DFT-PBE run on Ni4HCl in P2/m finished: energy of formation = 0.2 eV per atom
r²SCAN+rVV10 run on indium(I) bromide in Cmcm, on the lattice of InI finished: calculated smallest direct gap = 2.095 eV [measured: unstrained InBr (Cmcm): smallest direct gap = 2.33 eV (2 K, polarised reflection)]
PBE+U run on ScCd2VO6 in Cmc2_1 finished: largest spin moment on one atom = 0.000 μB
DFT-PBE run on InCuS in Cmme (remark: without LO-TO splitting) finished: top optical phonon = 398 cm⁻¹